Simulation summary

V2Pd8NiRu (C2/m), +2.4% uniaxial strain along [010], other dimensions held by r2SCAN => lowest optical phonon at the zone centre (negative if imaginary) -103.1 cm⁻¹
NaBaSF (#129) by PBEsol => elastic Debye temperature 280.9 K
CsIrTe2 (#164) by r2SCAN (remark: doubtful: two programs disagree under PBEsol) => hole mass (harmonic mean over directions) 1.202 m_e
OsSb4 (C2221) by r2SCAN (remark: without LO-TO splitting) => highest zone-center phonon 214 cm-1
CsRbAu2O4 (#38), at 3 GPa by mBJ => calculated band gap 2.78 eV
InN by PBE0 => calculated smallest direct gap 1.372 eV [experimental value: band gap = 0.7 eV (photoluminescence)]
NiCo2Sn2 (P3m1) by PET-OMat-S (machine-learned potential) (remark: without LO-TO splitting) => highest zone-center phonon 283 cm-1
Pd2In3 (#164), biaxial ε_∥ = -2.4%, (0001) plane by PET-OMat-S (machine-learned potential) => volume 20.3 Å³/atom
RbNaCdSe2 (#119) by TPSS => volume 30.5 Å³/atom
NbVB4 (#51), (2,2) superlattice by PBEsol => bulk modulus 298 GPa
Ta2Co3Ni (#166) by PBEsol => transverse speed of sound in a polycrystal 3.175 km/s, elastic Debye temperature 456.9 K
CaPbF6 (#225), at 4 GPa by SCAN+rVV10 => volume 18.8 Å³/atom